Crystal	Space group	Case	Method	Volume [Å³/atom]	measured
ZnSiN$_2$	P$\bar{6}$m2	-	optB86b-vdW	11.7	-
β-PbF$_2$	-	initial structure: Aea2 (No. 41)	PET-MAD-S 1.6 (machine-learned potential)	17.4	volume 18.02 Å³/atom (diffraction)
YAgSTe	Pmm2	(001) biaxial strain, ε = +1%	DFT-PBEsol	24.7	-
scandium cadmium indium oxide (ScCdInO$_4$)	R3m	at 12 GPa	PET-MAD-S 1.6 (machine-learned potential)	12.8	-
zirconium chloride (ZrCl$_4$)	P2/c	-1% [100] uniaxial strain	optB88-vdW	25.7	unstrained ZrCl4 (P2/c): volume 27.82 Å³/atom (diffraction)
AgCu2Sn	F-43m	at 16 GPa	DFT-PBEsol	14.0	-
Sc4Ga3BN8	Pm	-	PET-OMat-S (machine-learned potential)	12.4	-
tetragonal PbTiO$_3$	P4mm	(110) biaxial strain, ε = -1%	DFT-PBEsol	12.5	unstrained PbTiO3 (P4mm): volume 12.67 Å³/atom (158 K, diffraction)